Compound, Space group, Case, Functional, Result, measured
CrMgB4, "Pbam, #55", -, DFT-PBEsol, formation energy per atom -0.27 eV per atom, -
Mg2Pt2Ga, C2/c, (111) surface, DFT (r2SCAN), specific surface energy 1.17 J/m2, -
Au4SrK2, "R-3m, #166", -, optB88-vdW, formation energy per atom -0.56 eV per atom, -
CaNiRuB2, C2/c, -, DFT (r2SCAN), mean interband contribution to Im ε between 800 and 2500 nm 20.4; mean absorption cross section per unit volume of a small sphere in water at wavelengths from 700 to 1350 nm 5.5 μm² per μm³; mean absorption cross section per unit volume of a small sphere in water at wavelengths from 400 to 700 nm 16.9 μm² per μm³, -
full-Heusler MnCo2Si (111), -, -, DFT (r2SCAN), specific surface energy 2.81 J/m2, -
FeMnY2O6, "P2_1/c, #14", start: r²SCAN+U, DFT (r2SCAN+U), E_g (r2SCAN+U starting point of G0W0) 1.08 eV, -
T2-Al2MgC2, -, -, hybrid DFT (HSE06), volume per atom 11.3 Å³ per atom, "volume = 11.49 Å³/atom (298 K, diffraction)"
Zn3MnS4, P3m1, -, DFT (r2SCAN), highest magnetic moment on any atom 4.10 μ_B; J_s 0.00 T; energy advantage of parallel spin alignment over the best alternative arrangement -135 meV per magnetic atom, -
BeAg2SiSe4, "I-4, #82", -, "r2SCAN+rVV10, harmonic", RMS displacement of Ag along one axis at 298 K (r2SCAN) 0.176 Å, -
laitakarite (Bi4Se2S), -, gap: HSE06, "Meep, on r2SCAN+D4", mask-induced best-focus difference between two pitches 17.7 nm; contrast for dense lines and spaces on the mask 94.9 %, -
La2Ni4ZnSi3, P4mm, -, DFT (r2SCAN), rigidity modulus 46 GPa; elastic modulus 120 GPa, -
ZnMg2Se2S, "Cmc2_1, #36", -, perturbation theory (r2SCAN), electronic relative permittivity ε_el provided to AMSET 4.6, -